Computed values

* Cu2CdSnS2Se2 in C2: HSE ρ_calc 5.204 g/cm^3, mean nearest-neighbour distance 2.401 Å, length of lattice vector a 8.120 Å, length of lattice vector b 11.23 Å, length of lattice vector c 8.124 Å, cell angle beta (conventional cell) 90.06 degrees
* moissanite-6H (silicon carbide), initially P63mc, polymorph 2: r²SCAN ρ_calc 3.225 g/cm^3, mean nearest-neighbour distance 1.885 Å, length of lattice vector a 3.078 Å, length of lattice vector c 15.10 Å, minimum distance from Si to any other atom 1.884 Å [expt.: density 3.2 g/cm³ (α (6H)), a = 3.081, c = 15.117 Å (6H, 297 K, Debye-Scherrer)]
* cubic double perovskite strontium aluminum tantalate, +2% uniaxial strain parallel to [110]: r²SCAN ρ_calc 6.648 g/cm^3, mean nearest-neighbour distance 2.090 Å, shortest Sr nearest-neighbour distance 2.748 Å, first-shell Sr bond distance (max.) 2.811 Å, average Poisson strain -0.440 %
* C4H6AuF6N2P in Pa-3, +2% uniaxial strain parallel to [110]: rVV10 ρ_calc 3.041 g/cm^3, mean nearest-neighbour distance 1.346 Å, shortest P nearest-neighbour distance 1.647 Å, first-shell P bond distance (max.) 1.648 Å, average Poisson strain -0.412 %
* Mg3HgZn4S8 in P3m1: HSE ρ_calc 3.787 g/cm^3, mean nearest-neighbour distance 2.386 Å, length of lattice vector a 3.942 Å, length of lattice vector c 25.79 Å, ⟨d⟩ from the S site to its 4 NNs 2.417 Å
* InGa3As2P2 in Pmm2: r²SCAN ρ_calc 4.888 g/cm^3, mean nearest-neighbour distance 2.417 Å, length of lattice vector a 3.991 Å, length of lattice vector b 8.030 Å, length of lattice vector c 5.678 Å, ⟨d⟩ from the P site to its 4 NNs 2.426 Å
* InAl2NSb2 in Cm: r²SCAN ρ_calc 5.144 g/cm^3, mean nearest-neighbour distance 2.292 Å, length of lattice vector a 13.86 Å, length of lattice vector b 3.160 Å, length of lattice vector c 6.567 Å, cell angle beta (conventional cell) 106.9 degrees
* Mn2Rh3Bi in P-3m1: GGA-PBEsol ρ_calc 11.42 g/cm^3, mean nearest-neighbour distance 2.613 Å, length of lattice vector a 4.373 Å, length of lattice vector c 5.512 Å, ⟨d⟩ from the Bi site to its 8 NNs 2.737 Å
* KAlSeS in P-1, P-1 ordering, 43% unlike pairs: HSE ρ_calc 2.503 g/cm^3, mean nearest-neighbour distance 2.540 Å, length of lattice vector a 7.649 Å, length of lattice vector b 7.656 Å, length of lattice vector c 8.221 Å
* MgSnTe2 in P4/nmm: r²SCAN ρ_calc 5.591 g/cm^3, mean nearest-neighbour distance 2.984 Å, length of lattice vector a 4.403 Å, length of lattice vector c 24.41 Å, ⟨d⟩ from the Te site to its 6 NNs 3.093 Å
* CoPtFe5 in R3m: r²SCAN ρ_calc 10.03 g/cm^3, mean nearest-neighbour distance 2.529 Å, length of lattice vector a 2.668 Å, length of lattice vector c 42.95 Å, ⟨d⟩ from the Fe site to its 12 NNs 2.612 Å
* Ta2MoO8 in Cmmm: r²SCAN ρ_calc 6.411 g/cm^3, mean nearest-neighbour distance 1.921 Å, length of lattice vector a 3.804 Å, length of lattice vector b 20.74 Å, length of lattice vector c 3.847 Å, ⟨d⟩ from the Ta site to its 5 NNs 1.943 Å
* MgCdSe2 in P-4m2: HSE ρ_calc 4.431 g/cm^3, mean nearest-neighbour distance 2.607 Å, length of lattice vector a 4.284 Å, length of lattice vector c 12.03 Å, ⟨d⟩ from the Se site to its 4 NNs 2.618 Å
* Lu2Pt in Pnma: r²SCAN ρ_calc 13.00 g/cm^3, mean nearest-neighbour distance 2.793 Å, length of lattice vector a 6.955 Å, length of lattice vector b 4.675 Å, length of lattice vector c 8.564 Å, average distance from the Lu site to its first coordination shell 2.888 Å
* L12 ScPd3 in Pm-3m: GGA-PBEsol ρ_calc 9.861 g/cm^3, mean nearest-neighbour distance 2.789 Å, length of lattice vector a 3.944 Å, ⟨d⟩ from the Sc site to its 12 NNs 2.789 Å [expt.: a = 3.982 Å (diffraction)]
* Ca2Ta2O7 (calcium pyrotantalate) in Fd-3m, -0.5% uniaxial strain parallel to [110]: HSE ρ_calc 6.485 g/cm^3, mean nearest-neighbour distance 2.048 Å, shortest O nearest-neighbour distance 1.966 Å, first-shell O bond distance (max.) 2.261 Å, average Poisson strain 0.114 %
* TaMoSi2C4 in P3m1: GGA-PBEsol ρ_calc 6.684 g/cm^3, mean nearest-neighbour distance 1.942 Å, length of lattice vector a 3.166 Å, length of lattice vector c 21.82 Å, ⟨d⟩ from the Ta site to its 4 NNs 2.048 Å
* LaNi4Al2 in I4/mmm: r²SCAN ρ_calc 7.055 g/cm^3, mean nearest-neighbour distance 2.511 Å, length of lattice vector a 6.219 Å, length of lattice vector c 5.205 Å, ⟨d⟩ from the Ni site to its 9 NNs 2.610 Å
* Mg3CdAg2 in P4/mmm: r²SCAN ρ_calc 5.889 g/cm^3, mean nearest-neighbour distance 2.877 Å, length of lattice vector a 3.294 Å, length of lattice vector c 10.42 Å, ⟨d⟩ from the Cd site to its 8 NNs 3.025 Å
* ZrAgZn6 in P4/mmm: r²SCAN ρ_calc 7.877 g/cm^3, mean nearest-neighbour distance 2.725 Å, length of lattice vector a 4.179 Å, length of lattice vector c 7.140 Å, ⟨d⟩ from the Zr site to its 12 NNs 2.849 Å
* Rb3MnH6 in Fm-3m: r²SCAN ρ_calc 3.211 g/cm^3, mean nearest-neighbour distance 2.054 Å, length of lattice vector a 8.691 Å, ⟨d⟩ from the Mn site to its 6 NNs 1.660 Å
* PbBi2HfO6 in R3: r²SCAN ρ_calc 9.533 g/cm^3, mean nearest-neighbour distance 2.176 Å, length of lattice vector a 6.032 Å, ⟨d⟩ from the Pb site to its 6 NNs 2.542 Å
* Hf2ZrGeSe8 in Cmmm: r²SCAN ρ_calc 6.199 g/cm^3, mean nearest-neighbour distance 2.611 Å, length of lattice vector a 8.838 Å, length of lattice vector b 8.992 Å, length of lattice vector c 7.770 Å, ⟨d⟩ from the Se site to its 3 NNs 2.647 Å
* Ga3Al2P3As2 in R3m: r²SCAN ρ_calc 3.945 g/cm^3, mean nearest-neighbour distance 2.381 Å, length of lattice vector a 3.919 Å, length of lattice vector c 48.03 Å, ⟨d⟩ from the Ga site to its 4 NNs 2.398 Å